Simulation summary

## tetragonal GaHf2As3 in P-4m2, tetragonal
PBEsol results
average volume per atom: 18.0 A^3/atom

## TlScF6 in R-3
r²SCAN results
remark: doubtful: two programs disagree under PBEsol
average volume per atom: 15.3 A^3/atom

## rhombohedral CdSiF6 in R-3, rhombohedral, biaxially strained by -1% in the (10-10) plane
PBEsol results
average volume per atom: 12.5 A^3/atom

## tetragonal titanium orthosilicate (TiSiO4) in I-4, tetragonal, biaxially strained by -1.5% in the (001) plane
PBEsol results
remark: doubtful: the cell's symmetry or starting geometry may have kept it from a lower structure
average volume per atom: 20.3 A^3/atom

## Sn2Ge2Se2STe in Pm
r²SCAN+rVV10 results
average volume per atom: 26.4 A^3/atom

## tetragonal In2Ni in I4/mcm, tetragonal
SG4 results
average volume per atom: 18.0 A^3/atom

## trigonal WVSi2C4 in P3m1, trigonal
MACE-MPA-0 (machine-learned potential) results
average volume per atom: 11.1 A^3/atom

## V5Pt in Cmmm
HISS results
average volume per atom: 13.0 A^3/atom

## tetragonal PdHfMg in P4/nmm, tetragonal
PBEsol results
average volume per atom: 18.1 A^3/atom

## cubic VRbF3 in Pm-3m, cubic
HSE06 results
average volume per atom: 14.8 A^3/atom
measured: volume = 14.63 Å³/atom (diffraction)

## pyrite-type platinum pernitride
PET-MAD-S 1.6 (machine-learned potential) results
average volume per atom: 9.4 A^3/atom

## Mg2HgZn2Se5 in R3m, +3% uniaxial strain along [11-20]
r²SCAN results
average volume per atom: 25.7 A^3/atom

## rhombohedral In4ZnAs4S in R3m, rhombohedral
r²SCAN results
average volume per atom: 26.9 A^3/atom

## tetragonal MoAuLiO4 in I-4, tetragonal
BEEF-vdW results
average volume per atom: 16.6 A^3/atom

## In5NSb4 in I-4
AM05 results
average volume per atom: 29.7 A^3/atom

## tetragonal GaNi6Nb in P4/mmm, tetragonal
MACE-MPA-0 (machine-learned potential) results
average volume per atom: 11.9 A^3/atom

## orthorhombic Hf3CO2 in Immm, orthorhombic
PBEsol results
average volume per atom: 11.8 A^3/atom

## trigonal CdZnSrF6 in P312, trigonal, biaxially strained by +1% in the (0001) plane
MN15 results
average volume per atom: 15.3 A^3/atom

## monoclinic In2TlRbCl4 in P2/m, monoclinic
PET-OMAD-S (machine-learned potential) results
average volume per atom: 32.1 A^3/atom

## hexagonal PdBaO3 in P63mc, hexagonal
r²SCAN results
average volume per atom: 15.1 A^3/atom

## rhombohedral Ca3GeN3 in R-3, rhombohedral
PET-MAD-S 1.6 (machine-learned potential) results
average volume per atom: 16.1 A^3/atom

## monoclinic ordered GaP0.25Sb0.75 in Cm, monoclinic, biaxially strained by -1.6% in the (001) plane
HSE06 results
average volume per atom: 26.1 A^3/atom

## hexagonal PdSrAs in P63/mmc, hexagonal
r²SCAN+SOC results
average volume per atom: 23.7 A^3/atom

## trigonal AlB2P3 in P3m1, trigonal
HSE06 results
average volume per atom: 14.3 A^3/atom